DFT results

crystal  symmetry  functional  volume [Å^3/atom]  expt.
Cl2RbTl  No. 166  r2SCAN+rVV10  33.6  -
Cs2F2O2Ti  No. 8  r2SCAN+rVV10  18.0  -
BiO2Rb  No. 166  r2SCAN meta-GGA  18.7  -
AgPSr  No. 194  r2SCAN meta-GGA  23.3  volume 23.09 Å³/atom (diffraction)